{"compound": "NbWCo₄", "space_group": "F4̄3m", "method": "DFT-r2SCAN", "magnetic moment [μB/atom]": 1.24}
{"compound": "ordered K₀.₅Rb₁.₅NiO₂", "space_group": "Amm2", "system": "-2.4% isotropic strain within the (001) plane", "method": "DFT-HSE06", "magnetic moment [μB/atom]": 0.40}
{"compound": "VNiSi", "space_group": "F4̄3m", "method": "DFT (LDA)", "magnetic moment [μB/atom]": 0.24}
{"compound": "FeF2", "space_group": "P42/mnm", "method": "HSEsol", "magnetic moment [μB/atom]": 0.00, "experimental value": "FeF2 (amorphous): saturation moment per atom 1.3 μB (film, approximate; saturated at high field, below 21 K, magnetization)"}
{"compound": "MnTi2O4", "space_group": "Fd-3m", "method": "DFT-PBEsol", "magnetic moment [μB/atom]": 0.53}
{"compound": "MnPdF4", "space_group": "I4/mcm", "method": "PBE+U", "magnetic moment [μB/atom]": 0.00}
{"compound": "Ti2CrMoAl12", "space_group": "P4/mmm", "method": "DFT-PBE", "magnetic moment [μB/atom]": 0.10}
{"compound": "LiNbO3-type InFeO3", "space_group": "R3c", "method": "SCAN", "remark": "not the ground state", "magnetic moment [μB/atom]": 1.00}
{"compound": "CuCrSO₅", "space_group": "C2/m", "method": "PBE+U", "magnetic moment [μB/atom]": 0.38}
{"compound": "BaCdMn2O6", "space_group": "P-6m2", "method": "DFT-r2SCAN", "magnetic moment [μB/atom]": 0.60}
{"compound": "Ca2TiMnO6", "space_group": "P4/mmm", "system": "at 4 GPa", "method": "DFT (LDA)", "remark": "not the ground state", "magnetic moment [μB/atom]": 0.30}
{"compound": "bismuth chromite", "space_group": "R32", "system": "-3% uniaxial deformation along [0001]", "method": "PBE+U", "magnetic moment [μB/atom]": 0.60, "experimental value": "unstrained BiCrO3 (C2/c): saturation moment per atom 0.01 μB (in a saturating field, approximate weak net moment of antiferromagnet, below 120 K)"}
{"compound": "La₆Ni₆P₁₇", "space_group": "I4̄3m", "method": "DFT-PBE", "magnetic moment [μB/atom]": 0.00}
{"compound": "DyYV₂O₈", "space_group": "I4̄", "system": "at the lattice parameters of YInV₂O₈", "method": "DFT-PBEsol", "magnetic moment [μB/atom]": 0.42}
{"compound": "Li2Fe2PAs", "space_group": "P4mm", "system": "spins ferromagnetic", "method": "LAK", "magnetic moment [μB/atom]": 0.76}
{"compound": "VW2NbS8", "space_group": "P3m1", "system": "+0.75% biaxial strain in the (0001) plane", "method": "vdW-DF2", "magnetic moment [μB/atom]": 0.07}
{"compound": "Fe₃AlGe", "space_group": "Pm3̄m", "method": "LAK", "magnetic moment [μB/atom]": 1.32}
{"compound": "NaPtFeO₃", "space_group": "Fddd", "method": "PBE+U", "magnetic moment [μB/atom]": 0.00}
{"compound": "WVMo₂O₈", "space_group": "Pmmm", "method": "DFT-PBEsol", "magnetic moment [μB/atom]": 0.00}
{"compound": "FeCoPdNi", "space_group": "Pmmm", "method": "DFT-r2SCAN", "magnetic moment [μB/atom]": 1.46, "experimental value": "FeCoPdNi (alloy, Fm-3m): saturation moment per atom 1.453 μB (50 K, isothermal magnetization)"}
{"compound": "ordered Zr₀.₅Ti₀.₅BiBr", "system": "freestanding sheet", "method": "DFT-PBE", "remark": "doubtful", "magnetic moment [μB/atom]": 0.03}
{"compound": "manganese sulphate", "space_group": "Cmcm", "system": "FM spin arrangement", "method": "HSEsol", "magnetic moment [μB/atom]": 0.83}
{"compound": "trimanganese silicide", "space_group": "Pm3̄m", "method": "LAK", "magnetic moment [μB/atom]": 2.73}
{"compound": "trinickel tellurate", "space_group": "R3", "system": "collinear AFM, moments changing sign from one (101̄0) plane to the next", "method": "DFT-HSE06", "magnetic moment [μB/atom]": 0.00}
{"compound": "PtNi₄", "space_group": "R3̄m", "system": "+1% isotropic strain within the (0001) plane", "method": "rVV10", "magnetic moment [μB/atom]": 0.60}
{"compound": "YCrO3", "space_group": "Pnma", "system": "+3.6% shear strain between [100] and [001]", "method": "DFT-HSE06", "remark": "not the ground state", "magnetic moment [μB/atom]": 0.60}
{"compound": "LiFe₆Ge₄", "space_group": "R3̄m", "system": "-1.5% isotropic strain within the (0001) plane", "method": "DFT-PBEsol", "magnetic moment [μB/atom]": 0.84}
{"compound": "K₂Bi₂Ni₂O₇", "space_group": "P3̄m1", "method": "DFT-r2SCAN", "magnetic moment [μB/atom]": 0.00}
{"compound": "CeRhIn₅", "space_group": "P4/mmm", "system": "(001) plane strained biaxially by -3.6%, remaining dimensions unchanged", "method": "DFT-PBE", "magnetic moment [μB/atom]": 0.11}
{"compound": "FeCo₂Si", "space_group": "Fm3̄m", "system": "+0.5% isotropic strain within the (001) plane", "method": "PW91", "magnetic moment [μB/atom]": 1.29, "experimental value": "unstrained FeCo2Si (full Heusler, Fm-3m): saturation moment per atom 1.48 μB"}
{"compound": "Hf₃VO₈", "space_group": "C2/m", "method": "HSE03", "magnetic moment [μB/atom]": 0.08}
{"compound": "Na₁₃LiMn₂O₉", "space_group": "P3", "method": "PBE+U", "magnetic moment [μB/atom]": 0.40}